- ordered Ta1.5Nb0.5CN [I4/mmm]: DFT-r2SCAN volume 10.9 Å³ per atom
- ZrP2 [Pnma]: DFT-PBEsol volume 16.3 Å³ per atom [measured: volume 16.69 Å³/atom (diffraction)]